First-principles data

| compound | space group | system | method | remark | heat of formation [eV atom⁻¹] | expt. |
|---|---|---|---|---|---|---|
| La5As4Bi | I4/mmm | - | HSE06 hybrid DFT | doubtful: it includes the strain energy of another functional's geometry | -1.7 | - |
| tetragonal Pt3Cu5 intermetallic | P4mm | - | r2SCAN meta-GGA | - | -0.1 | - |
| trigonal Ru3RhCo6 intermetallic | P3m1 | - | MACE-MPA-0 (machine-learned potential) | - | 0.1 | - |
| tetragonal InAgGeS4 | I-4 | - | r2SCAN meta-GGA | - | -0.5 | - |
| tetragonal AgPdSrAsSb | P4/nmm | - | r2SCAN meta-GGA | - | -0.6 | - |
| orthorhombic Ce2GaAl4Si (cerium gallium aluminum silicide) | Amm2 | - | MS-B86bl | - | -0.4 | - |
| monoclinic Ca8Ni3Pt intermetallic | Pm | - | r2SCAN meta-GGA | - | -0.2 | - |
| C8Br8O2Te2 | P-1 | - | r²SCAN+D4 | doubtful: it includes the strain energy of another functional's geometry | 0.1 | - |
| Ba2CoAgN | P4/mmm | - | MACE-MPA-0 (machine-learned potential) | - | -0.3 | - |
| MgLa2CoCd | P4/mmm | - | MACE-MPA-0 (machine-learned potential) | - | -0.2 | - |
| Zn2SnAs3 | Cm | Cm order | HSE06 hybrid DFT | doubtful: it includes the strain energy of another functional's geometry | -0.1 | - |
| monoclinic K2N2Cl | C2/m | - | DFT-LDA | - | -1.2 | - |
| orthorhombic SrPd3B (strontium palladium boride) | Imma | - | vdW-DF2 | - | -0.6 | - |
| triclinic C7H6BrN3O4S2 | P1 | - | SevenNet-l3i5+D3(BJ) (machine-learned potential) | - | -0.3 | - |
| rhombohedral In2S2Se | R-3m | - | rMS-RPBEl | doubtful: it includes the strain energy of another functional's geometry | -0.4 | - |
| monoclinic Y2La4Si3Se3 | C2/m | - | HSE06 hybrid DFT | - | -1.5 | - |
| orthorhombic MnCu2 intermetallic | Cmcm | - | DFT (PBEsol) | - | 0.1 | - |
| monoclinic ScLuGe2O7 | C2 | - | HSE06 hybrid DFT | doubtful: it includes the strain energy of another functional's geometry | -2.7 | - |
| cubic ordered Cs0.75Rb0.25I | Im-3m | - | rev-vdW-DF2 | - | -1.9 | - |
| rhombohedral YPd4Cu2In intermetallic | R-3m | - | PET-OMAD-S (machine-learned potential) | - | -0.5 | - |
| orthorhombic La3LuCu4Sn2 intermetallic | Amm2 | - | DFT (PBEsol) | - | -0.4 | - |
| orthorhombic Nb5Pd intermetallic | Cmmm | - | rSCAN | doubtful: it includes the strain energy of another functional's geometry | -0.1 | - |
| trigonal Ni2CoIn2 intermetallic | P3m1 | - | DFT (PBEsol) | - | 0.1 | - |
| orthorhombic FePt3 intermetallic | Cmcm | - | DFT (PBEsol) | not the ground state | -0.1 | FePt3 (Pm-3m): formation enthalpy = -0.2145 eV/atom (high-temperature direct synthesis calorimetry) |